Computed values

[LDA] D019 SnFe₃ in P6₃/mmc, spin-unpolarized (remark: doubtful: it includes the strain energy of another functional's geometry): energy relative to the ferromagnetic start = 255.2 meV per Fe atom
[SevenNet-0+D3(BJ) (machine-learned potential)] MgZnIn4O8 in F-43m: volume = 13.0 Å³/atom
[MACE-MPA-0 (machine-learned potential)] FeNi3 in Cmmm: volume = 11.2 Å³/atom; vs measured: FeNi3 (Pm-3m): volume = 11.14 Å³/atom (diffraction)
[PBEsol] HfCoNiSi2 in I-4m2: density of states within about 0.2 eV of the Fermi level = 0.712 states/eV per atom, spin polarisation near the Fermi level = 3.56 %, largest spin moment on one atom = 0.328 μB
[PBE] MoWTe₄, 2D sheet, in-plane strain: +0.8%, biaxial: calculated band gap = 1.00 eV
[PBE0] HgCdSe₂ in P-4m2, (001) in-plane biaxial strain of -4.5%, no out-of-plane cell relaxation: calculated band gap = 1.06 eV
[PBEsol] C15 Co₂Zr: volume = 13.1 Å³/atom; vs measured: volume = 13.89 Å³/atom (diffraction)
[r2SCAN] GeBi₂S₂Te₂, 2D sheet, +3.2% in-plane uniaxial strain perpendicular to the shortest lattice vector, other dimensions fixed (remark: doubtful): electron affinity = 4.85 eV